First-principles data

PET-OMAD-S (machine-learned potential) gives ordered Ta₀.₅Nb₀.₅N (P6̄m2, no. 187) (under uniaxial strain of -2% in the [0001] direction) an atomic volume of 10.5 Å³/atom.

PBE+D3(BJ) gives AlB₂N₃ (Amm2, no. 38) (at p = 2 GPa) an atomic volume of 10.3 Å³/atom.

DFT (PBEsol) predicts that NbPbS2 (P63/mmc) has an atomic volume of 21.3 Å³/atom.

DFT (PBEsol) gives SnSi (Pmma) (-1% biaxial strain in the (010) plane) an atomic volume of 26.4 Å³/atom.

DFT (r2SCAN) gives Sr₃SnZr₂O₉ (Cmmm, no. 65) (at p = 12 GPa) an atomic volume of 13.2 Å³/atom.

PET-MAD-S 1.6 (machine-learned potential) gives SrGaAl₂Si (P3̄m1, no. 164) (under uniaxial strain of -2% in the [11̄00] direction) an atomic volume of 23.1 Å³/atom.

DFT (PBEsol) predicts that Ni₃Pd (Fm3̄m, no. 225) has an atomic volume of 11.6 Å³/atom.

PET-MAD-S 1.6 (machine-learned potential) predicts that LuTaN₂F₂ (P4̄m2, no. 115) has an atomic volume of 11.9 Å³/atom.

PET-OMat-S (machine-learned potential) predicts that Ag₂Pb₃ (P3̄m1, no. 164) has an atomic volume of 27.6 Å³/atom.

GFN1-xTB (tight binding) predicts that GeSi9C4 (Cm) (+0.5% biaxial strain in the (100) plane) has an atomic volume of 15.6 Å³/atom.

PET-MAD-S 1.6 (machine-learned potential) predicts that In4BN3As2 (R3m) has an atomic volume of 18.2 Å³/atom.

SevenNet-0 (machine-learned potential) predicts that LiCrO₂ (C2/m, no. 12) (remark: doubtful) has an atomic volume of 9.2 Å³/atom. Experiment gives LiCrO2 (R-3m) a volume of 8.76 Å³/atom (diffraction).